InZn3 (space group Pm-3m, #221) | PET-OMat-S (machine-learned potential) (remark: without LO-TO splitting) | highest optical phonon frequency at Γ: 132 cm^-1
ScGa3O6 (space group Cm, #8), -1.2% biaxial strain in the (001) plane | GFN1-xTB (tight binding) | energy relative to the unstrained structure: 2.335 meV per atom | mean in-plane stress σ∥ (positive = tensile): -2.932 GPa
ZrAl2SrO6 (space group R32, #155), at 4 GPa | PBEsol (remark: doubtful) | harmonic mean of the directional hole effective masses: 1.084 m₀
Ge11Sn (space group Cm, #8) | PBE | theoretical density: 5.088 g cm⁻³ | mean nearest-neighbour (NN) spacing: 2.507 Å | lattice constant a: 21.45 Å | lattice parameter b: 4.136 Å | c-axis length: 7.164 Å | angle β between the conventional lattice vectors a and c: 109.5 degrees
face-centered cubic Ti | PBEsol | atomic volume: 17 Å^3/atom [experiment: Ti (P63/mmc): volume = 17.64 Å³/atom (diffraction)]
Sn3Ge7 (space group Cm, #8) | PET-MAD-S 1.6 (machine-learned potential) | atomic volume: 27 Å^3/atom
Ti5Hf3Si8 (space group Pmm2, #25), at 20 GPa | r2SCAN | atomic volume: 14 Å^3/atom
Pb2GeSn (space group P-4m2, #115) | LDA | ΔHf: 0.2 eV atom⁻¹